Within DFT-PBE, a (001)-oriented C54 titanium disilicide surface [Fddd] (thickness t = 6.4 Å) (remark: doubtful: it includes the strain energy of another functional's geometry) is found to have a surface energy of 1.89 J/m2. Within revPBE, monoclinic AlMn2Sb [P21] (remark: doubtful: it includes the strain energy of another functional's geometry) is found to have a formation energy of 0.02 eV/atom. Indium-site tungsten (WIn) (site 2 of 2) in rhombohedral GaIn2ScO6 [R3] (1 in every 8 substituted) was studied in DFT-PBE, where its lattice constant a equals 5.378 Å, its lattice constant c equals 14.44 Å, its mean distance from the doped site to its 6 nearest neighbours equals 2.117 Å and its change in volume per atom equals -0.049 %. Within DFT-PBEsol, monoclinic In6P3BiSb2 [Cm] is found to have a volume of 30.3 Å³/atom. Within DFT (r2SCAN), a (001) film of LiTiO2 (about 8 Å thick) is found to have a work function of 2.21 eV. a (110)-oriented orthorhombic NbTiSi4 surface [F222] (thickness t = 8.3 Å) was studied in r2SCAN+SOC, where its density of states within about 0.2 eV of the Fermi level equals 0.414 states/eV per atom. a (010)-oriented orthorhombic HgCd2SeTe2 surface [Imm2] (thickness t = 4.6 Å) was studied in DFT (r2SCAN) (remark: doubtful: it includes the strain energy of another functional's geometry), where its surface energy equals 0.20 J/m2. a (11-20)-oriented trigonal Al2GaCo2 surface [P3m1] (thickness t = 4.0 Å) was studied in DFT-PBEsol, where its density of states within about 0.2 eV of the Fermi level equals 1.084 states/eV per atom. Within PET-OMat-S (machine-learned potential), a neutral copper vacancy (VCu) in monoclinic copper diphosphide (CuP2) [P21/c] (P-rich case, periodic cell with 24 atoms) is found to have a formation energy of 0.12 eV. Within DFT (LDA), NbSiC2 [P3m1] is found to have a lattice constant a of 3.174 Å and a lattice constant c of 10.84 Å. monoclinic ZnAlInO4 [Cm] was studied in DFT-PBE, where its mean electron effective mass equals 0.25 m_e. In the lab, LaKO2 (R-3m) shows a = 3.7, c = 18.71 Å (diffraction). rhombohedral LaKO2 [R-3m] was studied in DFT-PBEsol, where its lattice constant a equals 3.691 Å and its lattice constant c equals 18.50 Å. Experimentally, bulk GeO2 (hexagonal, quartz type, P3121) has a band gap of 6.6 eV. The (0001) surface of alpha-quartz GeO2 [P3221] (7.6 Å film) was studied in RPBE, where its calculated smallest direct gap equals 3.018 eV. The (100) surface of Hg2ZnSeTe2 [Imm2] (6.6 Å film) was studied in PET-MAD-S 1.6 (machine-learned potential), where its surface energy equals 0.25 J/m2. The (100) surface of TiPdSi2 [Pmn21] (5.9 Å film) was studied in DFT-PBE (remark: doubtful: it includes the strain energy of another functional's geometry), where its surface energy equals 1.19 J/m2. In the lab, TiS2 (P-3m1) shows a band gap of 1.0 eV (film, 1 layer, ARPES). Within DFT-PBE, a sheet of TiS2 [P-3m1] (3 layers) is found to have a calculated band gap of 0.00 eV. When PbBr2 (Pnma) is measured, the density is 6.676 g/cm³ (273 K). hexagonal lead bromide (PbBr2) [P63mc] was studied in rev-vdW-DF2, where its lattice constant a equals 4.421 Å, its lattice constant c equals 12.54 Å, its density equals 5.740 g/cm³, its mean distance to the nearest neighbour equals 3.058 Å and its mean spacing of the layers equals 6.272 Å. Within RPBE, a (001) film of KO4Cl (about 7 Å thick, with Se for the outermost O) is found to have an ionization energy of 5.65 eV. a (001)-oriented fcc ruthenium surface (thickness t = 9.5 Å) was studied in DFT-PBEsol (remark: doubtful: it includes the strain energy of another functional's geometry), where its surface energy equals 3.48 J/m2. Arsenic-site lead (PbAs) in monoclinic LaBa3As2 [C2/m] (1 in every 10 substituted) was studied in PET-OMat-S (machine-learned potential), where its substitution energy equals 1.23 eV. Within PBEsol+SOC, a (001)-oriented monoclinic ordered ReSi0.5Ge0.5 surface [P21] (thickness t = 9.7 Å) is found to have a work function of 4.70 eV. trigonal ordered CdSe0.5Te0.5 [P3m1] was studied in DFT-PBEsol, where its lattice constant a equals 4.442 Å, its lattice constant c equals 7.275 Å, its density equals 5.761 g/cm³, its mean distance to the nearest neighbour equals 2.679 Å and its mean distance from Cd to its 4 nearest neighbours equals 2.725 Å. A two-dimensional (2D) nanosheet of trigonal WSSe [P-3m1] (3-layer) was studied in PET-OMat-S+D3(BJ) (machine-learned potential), where its cleavage energy equals 0.57 J/m2. A neutral native lanthanum interstitial (La(i)) in tetragonal IrLaSi3 [I4mm] (25-atom supercell, referenced to the pure elements) was studied in DFT (r2SCAN) (remark: doubtful: it includes the strain energy of another functional's geometry), where its formation energy equals 6.84 eV. Within DFT-PBEsol, the (100) surface of Nb3V [Pmma] (8.0 Å film) is found to have a calculated band gap of 0.00 eV. Si3H [P-3m1] was studied in GLLB-SC, where its hole mass (harmonic mean over directions) equals 0.332 m_e. A neutral interstitial copper atom (Cu(i)) in orthorhombic stannous fluoride (SnF2) [P212121] (Sn-rich case, periodic cell with 24 atoms) was studied in LAK (remark: doubtful: it includes the strain energy of another functional's geometry), where its formation energy equals 2.95 eV. A neutral oxygen vacancy (VO) (site 3 of 4) in monoclinic ordered Sn0.25Ge0.25Si0.5O2 [C2] (cell size N_atoms = 24) was studied in DFT (r2SCAN), where its mean outward shift of the defect site's first shell of neighbours equals -0.293 Å and its largest shift of a host atom equals 0.582 Å. Within DFT-PBEsol, a neutral gallium vacancy (VGa) in gallium nitride (GaN) (cell size N_atoms = 36) (remark: doubtful: the moment doesn't fit the electron count, so bands are partly filled on this k-mesh) is found to have a net spin moment of the cell of 1.417 μB and a largest spin moment on one atom of 0.461 μB. tetragonal TaRbCs2O8 [I-42m] was studied in r2SCAN+D3(BJ)-ATM, where its calculated widest gap near the Fermi level equals 4.280 eV and its calculated gap between filled and empty levels equals 4.280 eV. a (11-20)-oriented trigonal Al3P2As surface [P3m1] (thickness t = 3.9 Å) was studied in DFT-PBEsol, where its surface energy equals 0.75 J/m2. As measured, bulk Ga2O3 (β, C2/m) has a smallest direct gap of 4.9 eV (ARPES). a (100)-oriented β-gallium oxide surface [C2/m] (thickness t = 6.0 Å) was studied in DFT (LDA), where its calculated smallest direct gap equals 2.151 eV.